Compound, Space group, System, Method, Remark, Mean electron mass [electron masses], expt.
orthorhombic tridymite (SiO2), C2221, "+3% uniaxial strain along [010], other dimensions held", PBEsol, -, 0.56, "SiO2 (amorphous): electron mass 0.5 m_e (film, tunnelling effective mass, thermally grown thin oxide, Fowler-Nordheim tunnelling)"
GeSi2O6, C2, -0.5% biaxial strain in the (001) plane, mBJ, -, 0.63, -
WMoSe4, P-6m2, +2% biaxial strain in the (0001) plane, LDA, doubtful, 0.54, -
CdSnO3, R32, -, PBEsol, -, 0.15, -
GeBiSbTe4, -, sheet, PBEsol, -, 0.09, -
WSSe, -, "sheet, +0.8% biaxial strain in its plane", PBE, -, 0.32, -
SrTiO3, R3m, on the lattice of BaTiO3, PBEsol, -, 1.43, "SrTiO3 (Pm-3m): electron mass 1.5 mₑ (a cyclotron mass, at a low temperature, by quantum oscillations, on electron-doped single crystals)"
Rb2SnF6, P-3m1, -, PBE, -, 0.70, -
MgMnTe2, P3m1, -, LDA+U, not the ground state; doubtful, 1.84, -
MoO3, Pna21, +2.25% shear strain between [001] and [010], RPBE, -, 0.45, -
HfZr3S8, -, sheet, r2SCAN, -, 0.48, -
Li2SbNbO6, R-3, "+2% uniaxial strain along [11-20], other dimensions held", PBE, doubtful, 0.67, -
GeC4Si3, P3m1, at 20 GPa, PBE, -, 0.48, -
HfZrO4, P-4m2, at 2 GPa, rev-vdW-DF2, -, 0.87, -
zinc-blende CdSe, -, +1% biaxial strain in the (001) plane, PBEsol, -, 0.04, "CdSe (F-43m): electron mass 0.119 m_e (film, doped, 10.5 nm, 4.2 K, cyclotron resonance)"
InAlP2, P-4m2, -, PBE, -, 0.15, -
Pb2TiHfO6, Pmm2, -, optB88-vdW, doubtful, 1.10, -
GeSi2N4, Pm, -, PBE, -, 0.40, -
TiCl4, P2/c, -, PBE+D3(BJ), doubtful, 3.76, -
γ-InSe, -, -1.6% uniaxial strain along [11-20], LDA, doubtful: the gap is so narrow that the bands may be inverted, 0.05, "unstrained InSe (layered, R3m): electron mass 0.124 m_e (single crystal, in the basal plane, 4 K, oscillatory magnetoabsorption with nonparabolicity fit)"
trigonal LiNbO3, -, "-3% uniaxial strain along [11-20], other dimensions held", PBEsol, doubtful, 1.23, -
MgZn3S3Te, P3m1, -, LAK, -, 0.23, -
InB7N8, Amm2, -, rev-vdW-DF2, -, 0.61, -
α-Ge3N4, -, -, PBEsol, -, 0.26, -
InAlN2, P3m1, -, LDA, -, 0.14, -
YScGa2O6, P21/c, -1% biaxial strain in the (001) plane, PBEsol, -, 0.39, -
51R-SiC, -, +1.5% uniaxial strain along [0001], r2SCAN, -, 0.48, "unstrained SiC (alpha, wurtzite, P63mc): electron mass 0.6 m_e (300 K)"
cubic Li3Bi, -, "+2.4% biaxial strain in the (001) plane, other dimensions held", PBE, -, 0.35, -
Mg2ZrTiO6, P4/mmm, -, PW91, -, 0.28, -
WMoTeSe3, P1, -1% uniaxial strain along [001], rVV10, doubtful: it relaxed to a cell whose proportions differ from the given one's by over 8%, 0.58, -
Ga2AlNAs2, I-4m2, -, r2SCAN, -, 0.08, -
CdHgBr4, P-4m2, -, r2SCAN+rVV10, -, 0.31, -